Simulation summary

At the SCAN+rVV10 level, Hf<sub>2</sub>GaC (space group R3m) (at 4 GPa) shows a Fermi-surface average of v<sub>F</sub> of 6.335 10⁵ m/s. According to r2SCAN, TaPtGe (space group P2<sub>1</sub>/m) has a mean Ta-site bond distance (CN = 12) of 2.846 Å. According to HSE06, TaPt<sub>3</sub> (space group Fm-3m) has an average DOS within approximately ±0.2 eV of the Fermi level of 0.674 states/eV per atom, a Fermi-surface average of v<sub>F</sub> of 5.207 10⁵ m/s, a single-crystal elastic constant C11 of 157.6 GPa, a single-crystal elastic constant C12 of 329.2 GPa and a single-crystal elastic constant C44 of 149.5 GPa. According to r2SCAN+D3(BJ), CAuClSe (space group Cmcm) (-0.5% equibiaxial strain in (010)) (remark: doubtful) has an effective mass of electrons of 0.89 m_e. According to r2SCAN, MgHg<sub>4</sub>Zn<sub>3</sub>Te<sub>8</sub> (space group P3m1) has a theoretical energy gap of 0.42 eV. According to HSE06, SnB<sub>2</sub>O<sub>3</sub>F<sub>2</sub> (space group P31m) has a single-crystal elastic constant C33 of 50.66 GPa, a single-crystal elastic constant C44 of 24.74 GPa, a Hill-averaged Poisson ratio of 0.208, a longitudinal acoustic velocity (polycrystalline average) of 5.325 km s⁻¹, a polycrystalline shear wave velocity of 3.235 km s⁻¹ and a Debye temperature from elastic constants of 481.8 K. According to PET-OMat-S (machine-learned potential), AgRu (space group Pm-3m) has a cell volume per atom of 15.7 Å³ per atom. According to GW (G0W0 from r2SCAN), MgAl<sub>10</sub>O<sub>16</sub> (space group R3m) ([1-100] axis strained uniaxially by -0.8%) has a theoretical energy gap of 7.63 eV. According to MACE-MPA-0 (machine-learned potential), Cu6Pb (space group R-3m) has a formation energy of 0.17 eV per atom. At the r2SCAN+D3(BJ) level, ordered GaSe<sub>0.625</sub>S<sub>0.375</sub> (space group P3m1) shows a harmonic average of the effective mass of holes over crystal directions of 0.390 m_e. According to PBEsol, Ru<sub>4</sub>RhNi (space group P3m1) has an average DOS within approximately ±0.2 eV of the Fermi level of 1.023 states/eV per atom. At the PET-MAD-S 1.6 (machine-learned potential) level, Mg3Pd4Ga2 (space group P-3m1) shows a formation energy of -0.65 eV per atom. At the HSE06 level, CTGS (Ca<sub>3</sub>Ga<sub>3</sub>Si<sub>2</sub>TaO<sub>14</sub>) shows a cell volume per atom of 12.4 Å³ per atom. Measurements on it find a volume of 12.34 Å³/atom (293 K, diffraction). According to LDA, SiSe<sub>2</sub> (space group P6<sub>3</sub>/mmc) (remark: doubtful: it includes the strain energy of another functional's geometry) has an E − E(C2221) of 274.3 meV per atom. At the HSE06 level, RbKCu<sub>2</sub>C<sub>4</sub> (space group P-4m2) shows a theoretical energy gap of 3.28 eV. According to r2SCAN, SrIr<sub>2</sub>In<sub>9</sub> (space group P6/mmm) (-1.2% equibiaxial strain in (11-20)) has a strain perpendicular to the (11-20) plane of 1.017 %. At the MS-PBEl level, BaPdSn<sub>2</sub> (space group Pnma) shows an average DOS within approximately ±0.4 eV of the Fermi level of 0.418 states/eV per atom. At the r2SCAN level, In<sub>3</sub>Ga<sub>3</sub>AsP<sub>5</sub> (space group Pm) shows a harmonic average of the effective mass of holes over crystal directions of 0.255 m_e. At the PBEsol level, GeGaF<sub>5</sub> (space group C2/c) shows a cell volume per atom of 13.6 Å³ per atom. According to LAK, CuCNTe (space group P63mc) has a cell volume per atom of 24.5 Å³ per atom. At the HSEsol level, Pd<sub>3</sub>Cu<sub>2</sub>In<sub>2</sub> (space group R-3m) (-0.5% equibiaxial strain in (0001)) shows a cell volume per atom of 15.3 Å³ per atom. According to WC, CsNa<sub>2</sub>TaSe<sub>3</sub>S (space group Cm) (remark: doubtful: it relaxed to a cell whose proportions differ from the given one's by over 8%) has a formation energy of -1.15 eV per atom. At the PBEsol+DMFT level, InMn<sub>2</sub>Rh<sub>3</sub> (space group P4/mmm) shows a theoretical energy gap of 0.00 eV. According to HSE06, AuBi (space group P6<sub>3</sub>/mmc) has an average DOS within approximately ±0.2 eV of the Fermi level of 0.385 states/eV per atom.